Computed values

Task: estimate the GGA-PBEsol result for SnSi2 (space group I4/mmm).
Answer: average volume per atom 18.9 Å³ per atom

Task: estimate the MACE-MPA-0 (machine-learned potential) result for ordered SrHf$_{0.5}$Ti$_{0.5}$O$_{3}$ (space group #123) (at 6 GPa).
Answer: average volume per atom 12.8 Å³ per atom

Q: What does GGA-PBE give for Mg7 Ta1 (space group #225) (+1% [001] uniaxial strain)?
A: The average volume per atom is 21.1 Å³ per atom.

Task: estimate the EAM (force field) result for Ag3 Pt1 (space group #221).
Answer: average volume per atom 15.9 Å³ per atom

Task: estimate the GGA-PBEsol result for ordered Ga$_{0.5}$Al$_{0.5}$As$_{0.5}$Sb$_{0.5}$ (space group #156).
Answer: average volume per atom 25.7 Å³ per atom

Task: estimate the GGA-PBEsol result for Ag2 I3 Rb1 (space group #63).
Answer: average volume per atom 37.1 Å³ per atom

Task: estimate the GGA-PBE result for B1 Ba3 O7 P1 (space group #186).
Answer: average volume per atom 16.7 Å³ per atom

Q: What does MACE-MPA-0 (machine-learned potential) give for As2 Cl12 Cs4 Mg1 (space group #166)?
A: The average volume per atom is 31.9 Å³ per atom.

In the lab, TiNiSi (Pnma) shows a volume of 13.19 Å³/atom (diffraction).
Task: estimate the GGA-PBE result for TiNiSi (space group F-43m).
Answer: average volume per atom 14.4 Å³ per atom

In the lab, unstrained SnSe (Fm-3m) shows a volume of 27.27 Å³/atom (diffraction).
Task: estimate the r²SCAN result for NaCl-type tin monoselenide (-1.5% [001] uniaxial strain).
Answer: average volume per atom 26.9 Å³ per atom

Q: What does GGA-PBE give for ordered Mg$_{2}$Si$_{0.5}$Ge$_{0.5}$ (space group #123) (-3% [100] uniaxial strain)?
A: The average volume per atom is 21.3 Å³ per atom.

Task: estimate the PET-OMat-S (machine-learned potential) result for C3 Nb2 Ta3 Ti1 (space group #8).
Answer: average volume per atom 13.9 Å³ per atom

Q: What does EAM (force field) give for Al1 Co1 Ta1 (space group #65) (at 1.5 GPa) (remark: doubtful: it relaxed to a cell whose proportions differ from the given one's by over 8%)?
A: The average volume per atom is 14.6 Å³ per atom.

Q: What does PW91 give for Ba1 P2 Sn2 (space group #139)?
A: The average volume per atom is 28.9 Å³ per atom.

Experiment gives InCuO2 (R-3m) a volume of 13.60 Å³/atom (diffraction).
Task: estimate the GGA-PBE result for delafossite InCuO$_{2}$.
Answer: average volume per atom 14.2 Å³ per atom

Task: estimate the r²SCAN result for ordered In$_{0.875}$Ga$_{0.125}$As (space group #6).
Answer: average volume per atom 27.8 Å³ per atom

Q: What does PBE+D3(BJ) give for As1 B4 Ga2 N5 (space group #156) (at 1.5 GPa)?
A: The average volume per atom is 10.4 Å³ per atom.

Task: estimate the PET-OMat-S (machine-learned potential) result for C3 Sn2 Zn2 (space group #160).
Answer: average volume per atom 14.9 Å³ per atom

As measured, Li2O (Fm-3m) has a volume of 8.18 Å³/atom (diffraction).
Q: What does PBE+D3 give for lithium oxide (space group #224)?
A: The average volume per atom is 11.5 Å³ per atom.

When Fe (Im-3m) is measured, the volume is 11.78 Å³/atom (298 K, diffraction).
Q: What does DFT-LDA give for Fe (space group Im-3m) (started as Fmmm)?
A: The average volume per atom is 10.4 Å³ per atom.

Task: estimate the SevenNet-l3i5 (machine-learned potential) result for C4 Hf7 Nb1 (space group #160).
Answer: average volume per atom 16.5 Å³ per atom

Q: What does GGA-PBEsol give for Co2 Ni1 Ru1 Si8 (space group #65) (at 5 GPa)?
A: The average volume per atom is 12.8 Å³ per atom.

Q: What does r²SCAN give for Au3 Pd3 Sn2 (space group #25)?
A: The average volume per atom is 17.4 Å³ per atom.

Measurements on unstrained ZrO2 (P21/c) find a volume of 11.70 Å³/atom (diffraction).
Task: estimate the GGA-PBEsol result for monoclinic zirconium dioxide (-1% [001] uniaxial strain).
Answer: average volume per atom 11.6 Å³ per atom